Computed values

formula & space group & theory & volume [Å³/atom] & expt. \\
\hline
Si3N4 & C2/m & DFT (r2SCAN) & 12.0 & Si3N4 (P63/m): volume = 10.40 Å³/atom (295 K, diffraction) \\
trigonal Zr₆ON₆ & P3m1 & DFT (r2SCAN) & 12.1 & - \\
VO(AsO4) & P21/c & r2SCAN+rVV10 & 13.0 & - \\
triclinic Mo₂CuO₆ & P1̄ & DFT (r2SCAN) & 14.1 & - \\
orthorhombic Au₂MoW₂Si₅ & Pmmn & DFT (r2SCAN) & 14.4 & - \\
tetragonal MnZr₁₀Sb₅ & I422 & DFT (r2SCAN) & 21.8 & - \\
monoclinic Bi₂Ca₆S₉ & C2/c & DFT (r2SCAN) & 24.7 & - \\
cubic NiMg₄Te₄ & P4̄3m & r2SCAN+rVV10 & 23.6 & - \\
Cu2V2O7 & C2 & r2SCAN+U+rVV10 & 12.8 & Cu2V2O7 (Fdd2): volume = 12.67 Å³/atom (diffraction) \\
orthorhombic Pd₃Rb₂S₄ & Fmmm & DFT (r2SCAN) & 25.0 & - \\
triclinic VAl₂₃Te₁₂S₂₄ & P1 & DFT (r2SCAN) & 25.9 & - \\
orthorhombic VInO₄ & - & r2SCAN+rVV10 & 13.3 & volume = 13.53 Å³/atom (diffraction) \\